| compound | symmetry | system | method | result | measured |
|---|---|---|---|---|---|
| Co3Si | #194 | +2% uniaxial strain along [0001] | DFT-r2SCAN | unit-cell parameter a 4.871 Å; unit-cell parameter c 3.987 Å; mass density 8.306 g/cm³; mean nearest-neighbour (NN) spacing 2.431 Å; d_min(Si–first shell) 2.435 Å; longest Si bond length in the first coordination shell 2.442 Å | unstrained Co3Si (P63/mmc): a = 4.98, c = 4.07 Å (powder) |
| AlGa3N2As2 | #160 | - | DFT-PBEsol | heat of formation -0.2 eV per atom | - |